Calculated properties

ordered Ga$_{0.75}$Al$_{0.25}$P$_{0.75}$As$_{0.25}$ (space group Cm, #8)
functional: DFT-LDA
mean atomic volume: 20.4 Å³/atom

BaAs$_2$Bi (space group C2/m, #12)
functional: GGA-PBEsol
mean atomic volume: 30.0 Å³/atom

ordered CsPbICl$_{1.5}$Br$_{0.5}$ (space group Amm2, #38)
functional: r2SCAN+SOC
mean atomic volume: 40.2 Å³/atom

Ti$_4$W (space group I4/m, #87)
functional: r²SCAN
mean atomic volume: 16.9 Å³/atom

rock-salt TaC (space group Fm$\bar{3}$m, #225), [110] axis strained uniaxially by +1.5%
functional: PET-OMAD-S (machine-learned potential)
mean atomic volume: 11.0 Å³/atom
lab value: unstrained TaC (Fm-3m): volume 11.04 Å³/atom (diffraction)

HfNb$_2$RuN$_4$ (space group P3m1, #156)
functional: HSE12+SOC
mean atomic volume: 10.8 Å³/atom

Hf4IrAu (space group P4/mmm)
functional: mBEEF
mean atomic volume: 18.9 Å³/atom

Ba2MgO2Cl2 (space group C2/m)
functional: r²SCAN
mean atomic volume: 22.7 Å³/atom

gray tin (Sn), -0.5% biaxial strain parallel to (110)
functional: LAK
mean atomic volume: 37.8 Å³/atom
lab value: unstrained Sn (Fd-3m): volume 34.19 Å³/atom (diffraction)

Cu$_2$HgPbS$_4$ (space group I$\bar{4}$2m, #121)
functional: PET-MAD-S 1.6 (machine-learned potential)
mean atomic volume: 22.2 Å³/atom

CaClI (space group C2/m), -3% uniaxial strain along [001]
functional: r2SCAN+D3(BJ)
mean atomic volume: 33.8 Å³/atom

ordered TiZrGe$_{0.5}$Si$_{0.5}$ (space group P4mm, #99)
functional: GGA-PBEsol
mean atomic volume: 17.7 Å³/atom